formula	symmetry	method	atomic volume [A^3/atom]	lab value
wurtzite ZnO	P63mc	PBE+D3(BJ)	12.0	volume 11.90 Å³/atom (293 K, diffraction)